First-principles data

According to r2SCAN, the GaAl₂Bi₃ (010) surface (No. 44) (20.2 Å film) has an ionization potential (IP) of 4.37 eV. At the HSE06@PBE level, the ferroelectric orthorhombic HfO₂ (100) surface (7.9 Å film) shows an ionization potential (IP) of 8.32 eV. According to PBEsol, the (100) surface of Al2GaAs3 (I-4m2) (4.0 Å film) has an ionization potential (IP) of 5.54 eV. At the PBE level, the ordered AlAs₀.₅Sb₀.₅ (112̄0) surface (No. 160) (10.5 Å film) shows an ionization potential (IP) of 4.96 eV. According to PBEsol, the In₄AlAs₂Sb₃ (112̄0) surface (No. 160) (6.8 Å film) has an ionization potential (IP) of 4.82 eV. At the PBEsol level, a sheet of PtTeS shows an ionization potential (IP) of 4.93 eV. At the HSE06 level, the (010) surface of CdSb (Pbca) (4.1 Å film) shows an ionization potential (IP) of 4.87 eV. According to LDA, the (110) surface of fluorite CdF2 (Fm-3m) (7.5 Å film) has an ionization potential (IP) of 7.71 eV. In the lab, CdF2 (Fm-3m) shows an ionisation energy of 11.7 eV (photoemission threshold, Ar-sputtered and annealed surface, UPS). At the r2SCAN level, a 2D sheet of W₂MoS₃Se₃ (remark: doubtful) shows an ionization potential (IP) of 5.49 eV. According to PBEsol, the (11-20) surface of KScSTe (R3m) (8.1 Å film) has an ionization potential (IP) of 4.47 eV. According to HSE06@PBE, the Ag₂GeS₃ (010) surface (No. 36) (7.0 Å film) has an ionization potential (IP) of 6.58 eV. According to PBEsol, the AgBiS (010) surface (No. 62) (6.6 Å film) has an ionization potential (IP) of 4.87 eV. At the HSE06@PBE level, the zinc blende CdTe (110) surface (9.1 Å film) shows an ionization potential (IP) of 5.64 eV. Experimentally, the (110) surface of CdTe (F-43m) has an ionisation energy of 5.8 eV ((110) face). According to r2SCAN, a thin film exposing the (111) face of SrF₂ (about 10 Å thick, with Cl for the outermost F) has an ionization potential (IP) of 9.00 eV. At the LDA level, the wolframite-type ScTaO₄ (001) surface (10.1 Å film) shows an ionization potential (IP) of 7.01 eV. According to PBEsol, the LaYSc₂O₆ (010) surface (No. 8) (3.5 Å film) has an ionization potential (IP) of 5.24 eV.